Calculated properties

| crystal | symmetry | system | method | remark | result | observed |
|---|---|---|---|---|---|---|
| Y2Ag2Ga | Cmmm | on the lattice of Y2Cu2Ga | DFT (PBEsol) | without LO-TO splitting | top optical phonon 240 cm⁻¹ | - |
| Ba2Pd2SiGe5 | #38 | - | OFR2 | - | density of states within about 0.2 eV of the Fermi level 0.359 states/eV per atom | - |
| α-hexacelsian (BaAl2Si2O8) | - | - | DFT (r2SCAN) | - | volume 14.6 Å³ per atom | BaAl2Si2O8 (P21/c): volume 14.35 Å³/atom (diffraction) |
| CaCoRuGe2 | #119 | - | r²SCAN+rVV10 | - | calculated band gap 0.00 eV | - |